Computed values

At the Stillinger-Weber (force field) level, HgSeTe4Zn4 in P1 ((001) plane strained biaxially by +2.4%) shows an energy relative to the unstrained structure of 7.998 meV per atom and a mean in-plane normal stress in the tension-positive convention of 1.887 GPa.
At the HSE06 level, Ca3O14Sc3Sn2Ta in P321 (pressure: 6 GPa) shows a theoretical E_g^dir of 4.805 eV and a harmonic mean of the directional hole effective masses of 1.611 m0.
At the PBEsol+DMFT level, Se4SnTi in Imm2 shows a largest local d moment surviving at long times in the paramagnet of 0.000 μ_B and a max. instantaneous d moment of 1.512 μ_B.
At the r2SCAN level, CoFe2NiTi in P4mm shows a magnetization M of 1.61 μB per atom.
At the PET-OMat-S (machine-learned potential) level, Ge2Pd3PtSi2 in P4mm shows a lowest zone-center optical phonon frequency (negative if imaginary) of 64.76 cm-1.
According to r2SCAN, AlAuSr2 in R3m (lattice fixed to that of Sr2RhAl) has a N(E) within ~0.2 eV of E_F of 0.950 states/eV per atom and an average v_F of 3.644 10⁵ m/s.
According to PBEsol, NiPt in P213 has a magnetization M of 0.55 μB per atom. When Ni0.5Pt0.5 (alloy, Fm-3m) is measured, the saturation moment per atom is 0.22 μB (average moment per atom).
According to PET-OMat-S (machine-learned potential), AlC3Ti5V in R3m has a mean atomic volume of 13.0 Å3/atom.
According to r2SCAN, O6V2Y in C2/m has a max. atomic spin moment m_s of 0.543 μ_B.
At the PET-OMat-S (machine-learned potential) level, BiGaTe in Pnma (remark: doubtful: it relaxed to a cell whose proportions differ from the given one's by over 8%) shows a mean atomic volume of 33.4 Å3/atom.
According to PBEsol+DMFT, MnNiSn in F-43m has a theoretical VBM–CBM gap of 0.00 eV.
According to TM, Pb3Sb2O8 in C2/m (remark: doubtful: it includes the strain energy of another functional's geometry) has a formation enthalpy of -1.32 eV per atom.
At the SCAN+rVV10 level, CoFe14Ni in I4/mmm shows a magnetization M of 2.43 μB per atom.
At the vdW-DF-cx level, SrAg2F8 in I422 shows a theoretical VBM–CBM gap of 1.28 eV.
According to r2SCAN, chalcopyrite copper gallium telluride has a mean atomic volume of 27.3 Å3/atom.
According to PBEsol, BaNi2Sn2Sr in Cm ((001) plane strained biaxially by +1.5%) has a theoretical VBM–CBM gap of 0.00 eV.
At the r2SCAN+D3(BJ) level, AlCl2H19N2Si8 in P21 shows a harmonic mean of the directional hole effective masses of 2.457 m0.
According to MACE-MPA-0 (machine-learned potential), Co2NiSi5Ti in P3m1 has a G_VRH of 53.24 GPa, an isotropic Young's modulus in the Voigt–Reuss–Hill (VRH) scheme of 144.2 GPa, a C11 of 246.7 GPa, a C12 of 121.7 GPa, a C13 of 119.5 GPa and a C33 of 267.5 GPa.
At the WC level, Cd6Hg2S7Se in P3m1 (remark: doubtful: it includes the strain energy of another functional's geometry) shows a formation enthalpy of -0.55 eV per atom.
According to r2SCAN+D3(BJ), PtSSe3Te2Zr2 in Cm has a Pt-site bond length averaged over the 6 nearest neighbours of 2.614 Å.
At the HSE06+D3(BJ) level, AlOBr (aluminum oxybromide) in Pmmn shows a theoretical E_g^dir of 5.867 eV.
According to MACE-MPA-0+D3(BJ) (machine-learned potential), As4HgMgPb2 in I-4 ((001) plane strained biaxially by +0.5%) has an energy relative to the unstrained structure of 0.123 meV per atom and a mean in-plane normal stress in the tension-positive convention of 0.135 GPa.
At the SevenNet-0+D3(BJ) (machine-learned potential) level, AlNbO6Pb2 in Fm-3m (uniaxial strain ε = +1.2% along [110]) shows a mean atomic volume of 12.3 Å3/atom.
According to PBEsol, CuO7P2Zn in C2 has a mean atomic volume of 10.9 Å3/atom.
At the WC level, CdPt5 in Cmmm shows a formation enthalpy of -0.14 eV per atom.
At the RS-DDH level, Cl5GaH2 in P1 shows a theoretical E_g^dir of 7.996 eV.
At the PET-OMAD-S (machine-learned potential) level, Al3GeNa4 in Pmm2 shows a formation enthalpy of 0.10 eV per atom.
According to LDA, a 2D sheet of ZnI2 (zinc iodide) has a theoretical VBM–CBM gap of 1.88 eV.
At the PBEsol level, AuCoMg4Rh2 in R-3m shows a magnetization M of 0.08 μB per atom.
At the r2SCAN level, S3W2 in P21/m shows a mean atomic volume of 16.7 Å3/atom.
At the HSE06 level, CoO (cobalt(II) oxide) in P63mc (remark: not the ground state) shows a max. atomic spin moment m_s of 2.606 μ_B. As measured, CoO (NaCl type, Fm-3m) has an ordered moment of 3.8 μB (for Co, extrapolated to 0 K).
At the LAK level, AlHfN3Nb in P-3m1 (P-3m1 atomic arrangement with 33% mixed pairs) (remark: doubtful: it includes the strain energy of another functional's geometry) shows an energy relative to the ordered P3m1 structure of 18.16 meV per atom.